Simulation summary

Compound & Symmetry & Case & Functional & Remark & Result & measured \\
\hline
Mn$_{2}$CaGe$_{2}$ & I4/mmm & - & PBEsol & - & bulk modulus K 93 GPa & - \\
Sn$_{2}$Zn$_{2}$SbP$_{3}$ & C2 & - & r²SCAN & - & formation energy -0.2 eV per atom & - \\
SnInBa & P6$_{3}$/mmc & - & Ziman's formula (on r²SCAN's electron-phonon coupling, with PBEsol's spin-orbit correction) & - & temperature coefficient of the phonon-limited resistivity at room temperature (r2SCAN, with any spin-orbit correction) 0.340 % per K & - \\
Hf3SnO8 & P2 & - & r²SCAN+rVV10 & - & max. AOFM for longitudinal acoustic waves 1.63 10⁻¹⁵ s³/kg; Brillouin figure (n⁷p²/ρv)_max 16.4 10⁻⁹ m² s/kg; orientation-averaged dn/dp 0.05 10⁻³ per GPa; maximum stress-optic constant C 10.08 per TPa & - \\
CrMnLi$_{2}$O$_{4}$ & C2/c & - & r²SCAN & - & computed bandgap energy 1.5 eV & - \\
MnCo5Ga6 & P4/mmm & - & r²SCAN, for the best-conducting or the mean polarisation & above a zero of ε1 at 1.58 eV that is too damped to count & ħω_p of the lowest plasmon (most conductive polarisation or polarisation average) 18.50 eV & - \\
α-strontium metasilicate & - & - & HSE06 & - & computed smallest direct gap 6.47 eV; theoretical density 3.63 g/cm3; decomposition energy ΔE$_{d}$ (compound minus competing phases) -67 meV per atom & density = 3.65 g/cm³ (monoclinic) \\
In$_{2}$Sr$_{3}$P$_{4}$ & C2/c & - & r²SCAN & - & net magnetization 0.0 μB/atom & - \\
Cd2Zn2TeS3 & C2 & (210) surface & r²SCAN+rVV10 & - & surface energy σ 0.5 J m-2 & - \\
cubic dititanium carbide & - & - & r²SCAN & - & phonon-limited resistivity along the most conductive direction at room temperature 27.22 micro-ohm cm & - \\
InCuLi$_{2}$ & F-43m & - & G0W0@r²SCAN & - & inelastic lifetime τ of 2 eV electrons in the G0W0 approximation 4.7 fs; electron λ$_{inel}$ (2 eV, G₀W₀) 4.9 nm; electron λ$_{inel}$ (5 eV, G₀W₀) 2.41 nm; G0W0 hole lifetime at 2 eV 7.5 fs; G0W0 hole inelastic mean free path at 2 eV 3.6 nm & - \\
Cu$_{2}$SrO$_{2}$ & I4$_{1}$/amd & - & r²SCAN+U & - & computed smallest direct gap 2.44 eV & band gap = 3.34 eV (polycrystal, spectroscopic ellipsometry) \\
LaPtAu2 & C2/c & (130) surface & r²SCAN & - & surface energy σ 1.1 J m-2 & - \\
sudburyite (palladium antimonide) & - & - & r²SCAN & - & net magnetization 0.0 μB/atom & - \\
Sc$_{2}$AsSe & C2/m & spin-orbit: if heavy & r²SCAN & - & r2SCAN electron-phonon resistivity at room temperature in the lowest-resistivity direction, including any SOC correction 18.07 micro-ohm cm; resistivity anisotropy ρ$_{max}$/ρ$_{min}$ (r2SCAN, with any spin-orbit correction) 1.32; ρ$_{ph}$(77 K) from Ziman's formula (r2SCAN, with any SOC correction) 2.33 micro-ohm cm; temperature coefficient of the phonon-limited resistivity at room temperature (r2SCAN, with any spin-orbit correction) 0.377 % per K; Drude momentum relaxation time of electrons at room temperature in r2SCAN, with any spin-orbit coupling correction included 12.9 fs; unscreened plasma frequency (r2SCAN, spin-orbit corrected where applicable) 4.39 eV & - \\
ScAgSe$_{2}$ & P3m1 & - & r²SCAN & - & net magnetization 0.0 μB/atom & - \\
MgIn$_{2}$Te$_{4}$ (magnesium indium telluride) & I-4 & - & r²SCAN & - & highest principal lattice thermal conductivity (LTC) at room temperature from an r2SCAN phonon BTE calculation 3.61 W/(m·K) & - \\
Er5Al & C2/m & - & r²SCAN+rVV10 & 4f moments left out & largest atom-resolved magnetic moment 0.16 μB; μ_0M_s 0.00 T; abs(P(E$_{F}$)) 0.00 %; energy of the lowest non-ferromagnetic order relative to the ferromagnetic state -14 meV per magnetic atom & - \\
Mg$_{3}$Se$_{2}$S & Cc & - & r²SCAN & - & κ$_{lat}$ along the a axis at room temperature from the phonon Boltzmann equation in r2SCAN 13.78 W/(m·K); r2SCAN lattice thermal conductivity κ$_{L}$ in the b direction at room temperature from the phonon Boltzmann equation 11.65 W/(m·K); lattice contribution to the c-axis thermal conductivity at room temperature from Boltzmann transport theory at the r2SCAN level 13.66 W/(m·K); phonon mean-free-path at a normalised accumulated thermal conductivity of 0.5 at room temperature (Peierls–Boltzmann equation, r²SCAN) 138.2 nm; average lattice thermal conductivity κ$_{L}$ at room temperature without isotope scattering (Boltzmann transport equation, r2SCAN) 13.51 W/(m·K); Γ$_{4ph}$/Γ$_{total}$ of heat-carrying phonons at room temperature (r2SCAN, BTE) 9.4 % & - \\
Th$_{5}$Ge$_{4}$S (0 0 1) surface & I4/m & - & r²SCAN & - & vacuum work function 3.4 eV & - \\
Ba8Ca3Nb5O24 & I4/mmm & - & r²SCAN & - & CIELAB a* − b* 2.6 & - \\
GaFe$_{5}$ & Cmmm & - & r²SCAN & - & theoretical density 7.99 g/cm3; decomposition energy ΔE$_{d}$ (compound minus competing phases) 23 meV per atom; cohesive energy 4.43 eV per atom; DOS(E$_{F}$) 0.52 per eV per atom & - \\
Ag$_{3}$AsS$_{4}$ (silver thioarsenate) & Pmn2$_{1}$ & - & r²SCAN & - & modulus of rigidity (G) 12 GPa; modulus of elasticity 34 GPa & - \\
Sr2V3O9 & Cc & - & r²SCAN+U & - & theoretical density 4.23 g/cm3; decomposition energy ΔE$_{d}$ (compound minus competing phases) -6 meV per atom & - \\